crystal  space group  system  functional  remark  highest phonon wavenumber at q = 0 (without LO–TO splitting) [cm^-1]  measured
Ge2SnS2Se  P3m1  -  r2SCAN meta-GGA  doubtful: it relaxed to a cell whose proportions differ from the given one's by over 8%; without LO-TO splitting  273  -
Ra2ZnWO6  Fm-3m  -  DFT (PBEsol)  without LO-TO splitting  776  -
Sc3Y2N5  Immm  -  DFT (PBEsol)  without LO-TO splitting  611  -
MgGeSe2  P63mc  on the lattice of MgGeS2  r²SCAN+rVV10  without LO-TO splitting  391  -
CdMg3S2Te2  Pm  +0.75% biaxial strain in the (001) plane  DFT (PBEsol)  without LO-TO splitting  343  -
Lu2Ni2Al  Immm  -  DFT (PBEsol)  without LO-TO splitting  329  -
η-AuSn4  Ccce  +1.6% uniaxial strain along [001], other dimensions held  DFT (PBEsol)  without LO-TO splitting  135  -
Cu6As2O6SeS  R3  -  r2SCAN meta-GGA  without LO-TO splitting  1065  -
IrCu  R-3m  -  BEEF-vdW  without LO-TO splitting  243  -
IBr  P21/c  -  DFT-LDA  without LO-TO splitting  203  -
ZrCu5P  P4/mmm  -  PET-MAD-S 1.6 (machine-learned potential)  without LO-TO splitting  297  -
KSrI3  Cmcm  at 8 GPa  r2SCAN meta-GGA  without LO-TO splitting  188  -
Cd7S5Te2  R3m  -  PET-MAD-S 1.6 (machine-learned potential)  without LO-TO splitting  293  -
MgNaAgSnS4  I-4  +2.4% uniaxial strain along [001]  r2SCAN meta-GGA  without LO-TO splitting  348  -
ZnBiS2Cl  C2/m  -  HSE06 hybrid DFT  without LO-TO splitting  326  -
ordered CdS0.25Se0.75  Pmn21  at 3 GPa  DFT (PBEsol)  without LO-TO splitting  290  -
CdYAsSe  R3m  -  r2SCAN meta-GGA  without LO-TO splitting  220  -
CdGeAsSb  Cc  -  r2SCAN meta-GGA  without LO-TO splitting  251  -
4H-Ge  -  -1.6% uniaxial strain along [11-20]  DFT (PBEsol)  without LO-TO splitting  291  unstrained Ge (diamond, Fd-3m): highest zone-centre phonon 300.6 cm⁻¹ (Raman)
TaPt2S3Se3  P3m1  -1.6% uniaxial strain along [1-100]  rVV10  without LO-TO splitting  315  -
Mo6B3C  Amm2  -0.5% biaxial strain in the (001) plane  SevenNet-0 (machine-learned potential)  without LO-TO splitting  642  -
BaFeRhP2  I-4m2  -  HSE06 hybrid DFT  without LO-TO splitting  413  -
ThOHI  R-3m  -  r²SCAN+D3(BJ)  without LO-TO splitting  1230  -
In2Se  P-3m1  -  SevenNet-0 (machine-learned potential)  without LO-TO splitting  121  -
scheelite ZrGeO4  -  -0.75% biaxial strain in the (001) plane  DFT (PBEsol)  without LO-TO splitting  778  unstrained ZrGeO4 (I41/a): highest zone-centre phonon 802 cm⁻¹ (powder, Raman spectroscopy)
α-quartz SiO2  P3221  -  DFT (PBEsol)  without LO-TO splitting  1134  highest zone-centre phonon 1157 cm⁻¹ (1.5 K, infrared reflectivity fit)
Bi4SSe3Te2  R3m  -  r²SCAN+D3(BJ)  without LO-TO splitting  224  -
BAl4As5  I-4  -  DFT (PBEsol)  without LO-TO splitting  565  -
TiNbGe  I4/mmm  -  HSE06 hybrid DFT  without LO-TO splitting  317  -
Ga2B2NAs3  Cm  -  r2SCAN meta-GGA  without LO-TO splitting  711  -
epsilon-FeSi  P213  -  r2SCAN meta-GGA  without LO-TO splitting  486  highest zone-centre phonon 454 cm⁻¹ (cubic B20, single crystal, 4 K, far-infrared reflectivity)
Ga2NAs  P3m1  +1.5% biaxial strain in the (11-20) plane, other dimensions held  SevenNet-0 (machine-learned potential)  without LO-TO splitting  457  -